Computed values

* tungstenite (tungsten disulphide) in P6_3/mmc, hexagonal: rVV10 (remark: without LO-TO splitting) highest zone-center phonon 418 cm-1 [experiment: highest zone-centre phonon = 438.3 cm⁻¹ (powder, 300 K, infrared reflectance)]
* Bi2In2S3O3 in P1, triclinic: r²SCAN+D3(BJ) (remark: doubtful: it includes the strain energy of another functional's geometry) energy of mixing from BiInO3 and BiInS3 in the R-3 structure 98.69 meV/atom